DFT (PBE) gives Cd_Al in rhombohedral AlScMgO4 (R3m) (1 in every 4 substituted) a cell parameter a of 3.325 angstrom, a cell length c of 25.22 angstrom, a doped-site bond distance d_avg, averaged over the 5 nearest neighbours of 2.132 angstrom and a volume change per atom of 4.223 %. DFT (PBEsol) gives tetragonal InNi2Nb (P4/mmm) a cell parameter a of 3.133 angstrom, a cell length c of 6.022 angstrom, a density ρ of 9.131 g/cm3, an average distance from each atom to its closest neighbor of 2.629 angstrom and a shortest interatomic distance d_min of 2.576 angstrom. DFT (PBEsol) gives rhombohedral GaInSc2O6 (R3) a cell parameter a of 5.289 angstrom and a cell length c of 14.15 angstrom. rev-vdW-DF2 predicts that N substituting for S in Sn2SH2 (C2/m) (1 in 6) has a cell parameter a of 8.731 angstrom, a cell length b of 7.674 angstrom, a cell length c of 5.429 angstrom, a doped-site bond distance d_avg, averaged over the 14 nearest neighbours of 2.930 angstrom and a volume change per atom of -3.736 %. r2SCAN meta-GGA predicts that tetrataenite (FeNi) has a cell parameter a of 2.513 angstrom and a cell length c of 3.535 angstrom. In the lab, it shows a = 2.533, c = 3.582 Å (tetrataenite, X-ray diffraction). DFT (PBE) gives Pb2Sn4S3Se3 (Pm) a cell parameter a of 7.361 angstrom, a cell length b of 4.246 angstrom and a cell length c of 10.51 angstrom. DFT (PBEsol) predicts that Sb_Sn in rhombohedral CoSnO2 (R-3m) (1 in every 7 substituted) has a cell parameter a of 2.977 angstrom, a cell length c of 18.96 angstrom, a doped-site bond distance d_avg, averaged over the 2 nearest neighbours of 2.235 angstrom and a volume change per atom of 0.328 %. r2SCAN meta-GGA gives Bi_Te in t-tellurium (1 in every 27 substituted) a cell parameter a of 4.599 angstrom, a cell length c of 5.909 angstrom, a doped-site bond distance d_avg, averaged over the 2 nearest neighbours of 2.994 angstrom and a volume change per atom of -0.772 %. DFT (PBEsol) gives Ga_Al (site 1 of 2) in orthorhombic Al2Zr3Hf3N2 (Amm2) (with 25% gallium) a cell parameter a of 8.835 angstrom, a cell length b of 3.316 angstrom, a cell length c of 11.35 angstrom, a doped-site bond distance d_avg, averaged over the 8 nearest neighbours of 2.845 angstrom and a volume change per atom of -0.498 %. DFT (PBEsol) predicts that monoclinic Al2Sc3N5 (C2/m) has a cell parameter a of 10.14 angstrom, a cell length b of 9.190 angstrom and a cell length c of 7.473 angstrom. DFT (PBEsol) predicts that orthorhombic magnesium chromate(VI) (Cmcm) has a cell parameter a of 5.474 angstrom, a cell length b of 8.330 angstrom, a cell length c of 6.361 angstrom, a density ρ of 3.212 g/cm3, an average distance from each atom to its closest neighbor of 1.713 angstrom and a Mg–neighbour distance averaged over the 6 closest atoms of 2.088 angstrom. As measured, MgCrO4 (Cmcm) has a = 5.497, b = 8.368, c = 6.147 Å (diffraction, on the paper's own axes). DFT (PBE) predicts that Ti_W in cubic SnMn2W (Fm-3m) (with 12.5% titanium) has a cell parameter a of 6.096 angstrom, a doped-site bond distance d_avg, averaged over the 8 nearest neighbours of 2.677 angstrom and a volume change per atom of 0.083 %. DFT (PBE) gives orthorhombic AlIn2N3 (Cmc2_1) a cell parameter a of 3.405 angstrom, a cell length b of 17.93 angstrom, a cell length c of 5.517 angstrom, a density ρ of 5.890 g/cm3, an average distance from each atom to its closest neighbor of 2.039 angstrom and a N–neighbour distance averaged over the 2 closest atoms of 2.010 angstrom. DFT (PBEsol) gives hexagonal zinc telluride (P6_3mc) a cell parameter a of 4.278 angstrom, a cell length c of 7.042 angstrom, a density ρ of 5.742 g/cm3, an average distance from each atom to its closest neighbor of 2.625 angstrom and a Zn–neighbour distance averaged over the 4 closest atoms of 2.627 angstrom. In the lab, it shows a = 4.31, c = 7.09 Å (wurtzite, 298 K). In the lab, ZnTe (cubic, F-43m) shows a density of 5.636 g/cm³ (single crystal, 298 K). DFT-LDA gives rhombohedral ZnMg3O4 (R-3m) a cell parameter a of 2.958 angstrom and a cell length c of 57.76 angstrom. DFT (PBEsol) predicts that SnSi7 (Pm) (under -1% of biaxial strain in the (001) plane ({10-10} on the underlying hexagonal axes)) has a cell parameter a of 6.417 angstrom, a cell length b of 3.877 angstrom and a cell length c of 6.843 angstrom. DFT (PBEsol) predicts that zincblende boron monophosphide has a cell parameter a of 4.521 angstrom, a density ρ of 3.004 g/cm3, an average distance from each atom to its closest neighbor of 1.958 angstrom and a B–neighbour distance averaged over the 4 closest atoms of 1.958 angstrom. Measurements on it find a = 4.538 Å and a density of 2.97 g/cm³ (cubic). DFT (PBEsol) gives Bi substituting for Sn (next to 4 S and 2 Se) in Sn4S5Se3 (Cm) (25% Bi) a cell parameter a of 12.71 angstrom, a cell length b of 7.536 angstrom, a cell length c of 7.575 angstrom, a doped-site bond distance d_avg, averaged over the 6 nearest neighbours of 2.773 angstrom and a volume change per atom of 3.370 %. DFT (PBEsol) predicts that rhombohedral Cd4SSeTe2 (R3m) has a cell parameter a of 4.407 angstrom and a cell length c of 43.24 angstrom. DFT (PBE) gives HfZrO4 (P21/m) a cell parameter a of 5.262 angstrom, a cell length b of 3.606 angstrom, a cell length c of 7.208 angstrom, a density ρ of 8.104 g/cm3, an average distance from each atom to its closest neighbor of 2.066 angstrom and a lattice angle β of the conventional cell of 90.02 deg. rev-vdW-DF2 gives N_C (site 1 of 2) in graphite (carbon) (P6_3/mmc) (with 6.25% nitrogen) a cell parameter a of 2.456 angstrom, a cell length c of 6.563 angstrom, a doped-site bond distance d_avg, averaged over the 3 nearest neighbours of 1.416 angstrom and a volume change per atom of -1.898 %. DFT (PBE) predicts that tetragonal SnHf2SiO8 (I-4m2) has a cell parameter a of 6.747 angstrom, a cell length c of 6.417 angstrom, a density ρ of 7.183 g/cm3, an average distance from each atom to its closest neighbor of 1.852 angstrom and a Sn–neighbour distance averaged over the 4 closest atoms of 1.931 angstrom. DFT (PBEsol) gives monoclinic Al4GaP5 (Cm) a cell parameter a of 12.82 angstrom, a cell length b of 3.865 angstrom and a cell length c of 9.465 angstrom. DFT (PBE) gives cubic iron diindium tetrasulfide (Fd-3m) a cell parameter a of 10.66 angstrom, a density ρ of 4.531 g/cm3, an average distance from each atom to its closest neighbor of 2.427 angstrom and an In–neighbour distance averaged over the 6 closest atoms of 2.649 angstrom. In experiments on it, a = 10.618 Å (indite, disordered cation model) and the density is 4.67 g/cm³ (indite, calculated from X-ray cell). DFT (PBE) predicts that Sb_Si in hexagonal TiSiC2 (P6_3mc) (with 12.5% antimony) has a cell parameter a of 3.259 angstrom, a cell length c of 10.59 angstrom, a doped-site bond distance d_avg, averaged over the 4 nearest neighbours of 2.128 angstrom and a volume change per atom of 2.969 %. DFT (PBEsol) predicts that rhombohedral HgCdSTe (R3m) has a cell parameter a of 4.372 angstrom and a cell length c of 21.51 angstrom. DFT (PBEsol) gives tetragonal Sr2H2ClBr (P4mm) a cell parameter a of 4.110 angstrom and a cell length c of 7.053 angstrom. PBE+D3(BJ) predicts that rhombohedral WSSe (R3m) has a cell parameter a of 3.218 angstrom, a cell length c of 18.53 angstrom, a density ρ of 8.840 g/cm3, an average distance from each atom to its closest neighbor of 2.451 angstrom and a mean layer spacing of 6.178 angstrom. DFT-LDA gives B_Si in 2H-SiGe (1 in every 18 substituted) a cell parameter a of 3.844 angstrom, a cell length c of 6.380 angstrom, a doped-site bond distance d_avg, averaged over the 4 nearest neighbours of 2.111 angstrom and a volume change per atom of -2.393 %. DFT (PBEsol) predicts that tetragonal silver monofluoride (I4/mmm) has a cell parameter a of 3.450 angstrom, a cell length c of 4.881 angstrom, a density ρ of 7.252 g/cm3, an average distance from each atom to its closest neighbor of 2.440 angstrom and a F–neighbour distance averaged over the 6 closest atoms of 2.440 angstrom. In experiments on AgF (Fm-3m), the density is 7.076 g/cm³ (293 K). r2SCAN meta-GGA predicts that Cd_Pb in inverse perovskite PbCa3O (1 in every 8 substituted) has a cell parameter a of 4.848 angstrom, a doped-site bond distance d_avg, averaged over the 12 nearest neighbours of 3.426 angstrom and a volume change per atom of 0.116 %. DFT (PBE) gives trigonal copper iron diselenide (P3m1) a cell parameter a of 3.918 angstrom, a cell length c of 6.532 angstrom, a density ρ of 5.303 g/cm3, an average distance from each atom to its closest neighbor of 2.386 angstrom and a shortest interatomic distance d_min of 2.349 angstrom. As measured, CuFeSe2 (eskebornite, Pm-3m) has a density of 5.35 g/cm³ (directly measured).